Computed values

compound; space group; case; method; calculated energy gap [eV]; lab value
trigonal Br6 Cr1 Cs2 Li1; P-3m1; (10-10)-oriented surface, film thickness 12.9 Å; PBEsol+DMFT; 1.83; -
monoclinic As2 Ba2 Pt1; C2/m; (010)-oriented surface, film thickness 6.4 Å; r²SCAN; 0.00; -
LuPO4; I41/a; (001) surface, 8.2 Å film; HISS; 7.59; bulk LuPO4 (I41/amd): band gap 8.3 eV
TaSi2C3; Cmc21; -; r²SCAN; 0.00; -
antifluorite Li2O; -; -; TPSSh; 5.96; band gap 8.0 eV (single crystal)
tetragonal Mg2 Pd1 Sn2; I4_1/amd; (001)-oriented surface, film thickness 9.8 Å; PBEsol; 0.00; -
trigonal Cd2 Cs1 P2 Rb1; P-3m1; (11-20)-oriented surface, film thickness 11.0 Å; HSE06; 1.41; -
orthorhombic C1 Si4; Imm2; -; r2SCAN+rVV10; 0.00; Si0.8C0.2 (alloy, amorphous): band gap 2.0 eV (film, plasma-deposited from SiH4 and C2H4)
Pb3Se2Te; P2/m; -; HSEsol; 0.52; -
triclinic C1 Ca1 O3; P-1; (001)-oriented surface, film thickness 12.5 Å; HSE06; 6.24; -
palmierite-type Sr3V2O8; -; -; CAM-B3LYP; 8.55; band gap 3.75 eV (powder, UV-vis diffuse reflectance)
orthorhombic Al4 Mo1 Pt2 Ti1; Pmm2; -; AM05; 0.00; -
tetragonal Mo5 Nb4 Ti1; P4/mmm; (110)-oriented surface, film thickness 4.5 Å; HSEsol; 0.00; -
rhombohedral B1 Ga4 P4 Sb1; R3m; (11-20)-oriented surface, film thickness 3.8 Å; HISS; 2.26; -
BaPt4Si4; I4/m; (001) surface, 4.6 Å film; HSE06; 0.00; -
monoclinic Al8 Ce1 Pd2; C2/m; -; PBEsol; 0.00; -
rocksalt NpS; -; (001)-oriented surface, film thickness 13.5 Å; PBEsol+SOC; 0.00; -
RuCoPbO6; P312; (11-20) surface, 5.0 Å film; HSE06; 1.88; -
monoclinic As3 Ga2 In3 P2; Cm; -; PBE0; 1.23; -
tetragonal Au1 Ir1 Sn4; P4/mmm; (101)-oriented surface, film thickness 7.5 Å; HSE06; 0.00; -
trigonal Pb3 S2 Se4 Sn3; P-3m1; -; HISS; 0.28; -
triclinic O3 Ti1 Zn1; P-1; (010)-oriented surface, film thickness 9.7 Å; HSE06; 5.12; bulk O3 Ti1 Zn1 (R-3): band gap 3.1 eV
tetragonal Co5 Hf4 Y1; P4/mmm; -; HSE12s; 0.00; -
tetragonal Ga2 Pd1 Sc3; P4/mmm; (101)-oriented surface, film thickness 12.6 Å; r²SCAN; 0.00; -
cubic Mn2 Si1 Ta1; Fm-3m; -; optB86b-vdW; 0.00; -
hexagonal Au1 Lu1 Si1; P-6m2; (11-20)-oriented surface, film thickness 6.4 Å; r2SCAN+SOC; 0.00; -
monoclinic S1 Se1 W1; C2/m; -; DD-PBE0; 1.38; S1 Se1 W1 (P3m1): optical gap 1.89 eV (film, 1 layer, 4 K, reflectance contrast and photoluminescence)
orthorhombic In1 Pd2; Pnma; (001)-oriented surface, film thickness 8.2 Å; HSE06; 0.00; -
triclinic Al8 Ga2 V1; P-1; -; PBEsol; 0.00; -
monoclinic La1 Lu4 O12 Y3; Pm; -; WC; 4.36; -
orthorhombic Ca2 O3 Zn1; Immm; -; HSE06; 4.43; -
Fe2Ni7; P-31m; (0001) surface, 12.0 Å film; HSE06; 0.00; -